DFT results

WMnAs (P4/nmm)
functional: MACE-MPA-0 (machine-learned potential)
E_form: 0.1 eV/atom

BaPbZr2O6 (P4/mmm)
functional: MACE-MPA-0+D3(BJ) (machine-learned potential)
E_form: -3.0 eV/atom

Sc2AlGaO6 (R3)
functional: PW91
remark: doubtful: it includes the strain energy of another functional's geometry
E_form: -3.0 eV/atom

In3Ga3Sb5As (Cm)
functional: DFT (LDA)
E_form: -0.1 eV/atom

ZnInAlO4 (Imma)
functional: MACE-MPA-0 (machine-learned potential)
E_form: -2.2 eV/atom

LuSc3Ga2Al2O12 (R3)
functional: DFT-PBE
E_form: -2.9 eV/atom

LiZn (Pm-3m)
functional: PET-OMat-S (machine-learned potential)
E_form: -0.2 eV/atom

Cd2ZnSeTe2 (P3m1)
functional: DFT-PBEsol
E_form: -0.4 eV/atom

LiBiI4 (Imma)
functional: SCAN
remark: doubtful: it includes the strain energy of another functional's geometry
E_form: -0.9 eV/atom

Hf5ZrTiN7 (R3m)
functional: DFT (LDA)
remark: doubtful: it includes the strain energy of another functional's geometry
E_form: -2.4 eV/atom

Nb6PbSi (Pm-3)
functional: DFT (LDA)
E_form: -0.1 eV/atom

Ta2PdS6 (C2/m)
functional: PBE+D3(BJ)
E_form: -1.0 eV/atom

BiSi2NbO8 (I-4m2)
functional: DFT-PBEsol
E_form: -2.3 eV/atom

LiAg3Se2 (C2/m)
functional: r2SCAN+rVV10
remark: doubtful: it includes the strain energy of another functional's geometry
E_form: -0.4 eV/atom

InGa2AsSb2 (P3m1)
functional: PBEsol+D3(BJ)
remark: doubtful: it includes the strain energy of another functional's geometry
E_form: 0.0 eV/atom

Sb2O5 (Cmcm)
functional: SevenNet-0 (machine-learned potential)
E_form: -1.3 eV/atom
experimental value: Sb2O5 (C2/c): formation enthalpy -980.7 kJ/mol (298 K)

GeSiS3O (P1)
functional: DFT-r2SCAN
E_form: -1.0 eV/atom

Si4Ge2CSn (Pm)
functional: PET-MAD-S 1.6 (machine-learned potential)
E_form: 0.3 eV/atom

Ba2YNbO6 (Fm-3m)
functional: SevenNet-0+D3(BJ) (machine-learned potential)
E_form: -3.2 eV/atom

Cs3OCl (Pnma)
functional: DFT (LDA)
remark: doubtful: it includes the strain energy of another functional's geometry
E_form: -1.8 eV/atom

In6Te2Se3S (Cm), ultrathin sheet, 1 layer
functional: r2SCAN+D3(BJ)
E_form: -0.5 eV/atom

3R-NbS2 (R3m), sheet, 1 layer
functional: PBE+D3(BJ)
E_form: -1.1 eV/atom

ferroelectric LiTaO3 (R3c)
functional: DFT-r2SCAN
E_form: -2.9 eV/atom
experimental value: formation enthalpy -1419.2 kJ/mol (hexagonal, 298 K)

HfZrS2Te2 (Pm)
functional: DFT-r2SCAN
remark: doubtful: it includes the strain energy of another functional's geometry
E_form: -1.4 eV/atom

Ta2AsP (Pc)
functional: DFT-PBE
E_form: -0.7 eV/atom

TiNbCN (I-4m2)
functional: DFT-PBEsol
E_form: -1.2 eV/atom

HfZr2CN2 (P-3m1)
functional: PET-MAD-S 1.6 (machine-learned potential)
E_form: -1.7 eV/atom

Ga2Al3PAs4 (I-4m2)
functional: PET-MAD-S 1.6 (machine-learned potential)
E_form: -0.6 eV/atom

Pb2CaWO6 (I4/m)
functional: r2SCAN+rVV10
E_form: -2.2 eV/atom

CaSO3 (Pnma)
functional: DFT-r2SCAN
remark: doubtful: it includes the strain energy of another functional's geometry
E_form: -2.3 eV/atom
experimental value: CaSO3 (phase not stated): formation enthalpy -1156 kJ/mol (298 K)

Ni3Sn4 (C2/m)
functional: DFT-PBEsol
E_form: -0.3 eV/atom
experimental value: formation enthalpy -168 kJ/mol (solution calorimetry in liquid tin)

HfSeS, ultrathin sheet
functional: TPSS
remark: doubtful: it includes the strain energy of another functional's geometry
E_form: -1.5 eV/atom